Calculated properties

AM05 predicts that Heusler NbCo2Al in Fm-3m has a net magnetic moment μ of 0.46 μB/atom. When it is measured, the saturation moment per atom is 0.338 μB (at 4.2 or 5 K). SevenNet-l3i5 (machine-learned potential) predicts that Pd4AgHg2 in Immm has a polycrystalline shear modulus in the Voigt-Reuss-Hill approximation of 32.69 GPa, a Young's modulus (Voigt–Reuss–Hill average) of 90.26 GPa, a max. Γ phonon freq. (computed cell) of 165.3 cm^-1, an enthalpy of mixing ΔH_mix from the Immm end members Pd4Ag3 and Pd4Hg3 of -28.61 meV atom⁻¹, a VRH Poisson's ratio of 0.381 and a longitudinal sound speed in the polycrystalline material of 3.637 km/s. WC gives a (100)-oriented film of LaRhPdSbAs (thickness t ≈ 9 Å (ordered-cell indices), Ir substitution at the outermost Rh sites) a DOS near E_F (about ±0.2 eV) of 0.572 states/eV per atom. SevenNet-0 (machine-learned potential) gives the (11-20) surface of Ba5Sr2 in R-3m (3.4 Å film) a surface energy per unit area of 0.16 J/m^2. optPBE-vdW gives a (100)-oriented surface of RhCo2 in #129 (film thickness 3.9 Å) a workfunction of 4.70 eV. HSE06 gives a (001) film of RbTiSe2 (about 8 Å thick (on the ordered crystal's own axes)) an electron affinity of 3.52 eV. M06-HF gives Sn5PbO8 in P-1 a calculated band gap of 7.46 eV. r2SCAN predicts that the (010) surface of Hf2MoPtSi2 in Pmn21 (13.4 Å film) has a DOS near E_F (about ±0.2 eV) of 0.533 states/eV per atom. PBEsol predicts that a neutral gadolinium monovacancy (V_Gd) in Gd3CuSnS7 in #173 (relative to the pure elements, supercell of 24 atoms) has a formation energy E_f of 8.04 eV. r2SCAN predicts that LiInSi2O6 in C2/c has a unit-cell edge length a of 9.811 Å, a b-axis lattice constant of 9.103 Å, a lattice parameter c of 5.392 Å, a volumetric mass density of 4.035 g/cm³, an average nearest-neighbour interatomic distance of 1.704 Å and an interaxial angle β in the conventional cell of 110.6 degrees. Measurements on it find a = 9.807, b = 9.055, c = 5.383 Å (powder, 295 K, X-ray diffraction, on the paper's own axes). HSE06 gives Pt substituting for Cu in CaCu2Ga3 in P6/mmm (1 in 12) a DOS near E_F (about ±0.4 eV) of 0.230 states/eV per atom. PET-OMat-S (machine-learned potential) gives a neutral Ru vacancy (site 1 of 3) in Ru5CoAl6 in P4/mmm (24-atom cell, from the pure elements) a formation energy E_f of 1.14 eV. PET-MAD-S 1.6 (machine-learned potential) predicts that a neutral calcium monovacancy (V_Ca) (next to 6 Cu and 6 P) in Ca3Cu2Zn2P4 in #164 (relative to the pure elements, supercell of 33 atoms) has a formation energy E_f of 3.85 eV. HSE06 gives a (101)-oriented surface of Ta2VMo3 in #123 (film thickness 6.0 Å) a DOS near E_F (about ±0.2 eV) of 0.716 states/eV per atom. PBEsol predicts that As substituting for Te in KTlTe2 in I4/mcm (1 in 16) has a calculated occupied-unoccupied gap of 0.000 eV. r2SCAN predicts that a (110)-oriented surface of Pd2InGa in #123 (film thickness 10.9 Å) has a workfunction of 4.59 eV. PBEsol predicts that a (001)-oriented surface of PtSbTe in #198 (film thickness 6.5 Å) (remark: doubtful: the cells may differ in a second way, such as a distortion that only some of them made, so their differences needn't come from the stated change) has a DOS near E_F (about ±0.2 eV) of 0.806 states/eV per atom. PBEsol predicts that a neutral Mn vacancy (next to 6 Mn) in Ta2CrMn8Al in P3m1 (36-atom cell) has a DOS near E_F (about ±0.4 eV) of 1.196 states/eV per atom, a net spin magnetic moment per cell of 0.000 μ_B and a max. atomic spin moment m_s of 0.000 μ_B. r²SCAN+SOC predicts that a lead atom occupying an indium lattice site (Pb_In) in Sc6In2O in #225 (substituted fraction x = 1/8) has a DOS near E_F (about ±0.4 eV) of 1.051 states/eV per atom. PBEsol predicts that the (010) surface of SrLaIr2Ge4 in Amm2 (6.6 Å film) has a DOS near E_F (about ±0.2 eV) of 0.701 states/eV per atom. HSE06+D3 gives a freestanding sheet of ZrPt2Se5Te in #8 (3-layer slab) an average nearest-neighbour interatomic distance of 2.530 Å, a distance between the outermost atomic planes of 15.69 Å and an average spacing between neighboring layers of 6.260 Å. r²SCAN+rVV10 gives NaMnSi2O6 in C2/c a max. atomic spin moment m_s of 3.437 μ_B. DSH gives a neutral Ga-on-In antisite (site 2 of 4) in In4Ga2P5As in Pm (24-atom cell) a calculated maximum bandgap in the neighbourhood of the Fermi energy of 1.379 eV and a calculated occupied-unoccupied gap of 1.379 eV. r2SCAN predicts that Y substituting for Yb in YbOs2 in P63/mmc (1 in 12) has a ΔE_sub of -0.38 eV. PBEsol predicts that a neutral cadmium monovacancy (V_Cd) (site 3 of 4) in PbCd7S8 in #38 (32 atoms per supercell) has a calculated maximum bandgap in the neighbourhood of the Fermi energy of 0.629 eV and a calculated occupied-unoccupied gap of 0.000 eV. PBEsol gives a neutral silver monovacancy (V_Ag) (next to 2 Ag, 5 Ca and 2 Sr) in SrCa3Ag4 in #25 (relative to the pure elements, supercell of 32 atoms) a formation energy E_f of 0.79 eV. PBEsol predicts that a neutral titanium interstitial (Ti_i) in TiNbAlN in #187 (relative to the pure elements, supercell of 32 atoms) has a formation energy E_f of 3.81 eV. MGGAC predicts that a freestanding sheet of MoTe2 has an ionisation energy of 5.36 eV. HSE06 predicts that RhNi3 in #139 (remark: doubtful: it includes the strain energy of another functional's geometry) has a heat of formation of -0.08 eV per atom. rVV10 predicts that a silicon atom occupying a nitrogen lattice site (Si_N) (site 2 of 4) in AlB2N2P in #156 (Si doping level: 6.25%) has a DOS near E_F (about ±0.4 eV) of 0.098 states/eV per atom. HSE06 predicts that ZrTi2Ir2RhIn3 in Amm2 (remark: doubtful: the average over energy may be far from the value at the Fermi level itself, and can even change the other way) has a DOS near E_F (about ±0.4 eV) of 0.242 states/eV per atom. PBEsol predicts that a (11-20)-oriented surface of WCoNi2Si5 in #156 (film thickness 3.7 Å) has a calculated band gap of 0.00 eV.